First-principles data

| compound | symmetry | case | measured | functional | work function [eV] |
|---|---|---|---|---|---|
| LuAcAg2(110) | No. 225 | - | - | r2SCAN | 2.93 |
| ordered Hg0.75Zn0.25(10-11) | No. 176 | - | - | r2SCAN | 4.12 |
| Cs4Au7Sn2(0001) | No. 166 | - | - | PBE | 2.26 |
| ScPo | P63/mmc | (10-10) surface | - | r2SCAN+rVV10 | 3.65 |
| LaRu2B2(111) | No. 70 | - | - | PBE | 2.92 |
| Cu(100) | No. 225 | - | work function 4.65 eV (fcc, (100) face, UPS) | r2SCAN | 4.56 |
| B2 MgPd(211) | - | - | - | PBE | 3.82 |
| Th2GeS(110) | No. 129 | - | - | PBE | 3.17 |
| AcS(100) | No. 225 | - | - | PBE | 1.99 |
| Zr3Mo2Ga3B(10-10) | No. 193 | - | - | r2SCAN | 4.99 |
| LaIr(101) | No. 123 | - | - | r2SCAN+rVV10 | 2.94 |
| B2 ScMg(110) | - | - | - | r2SCAN | 3.86 |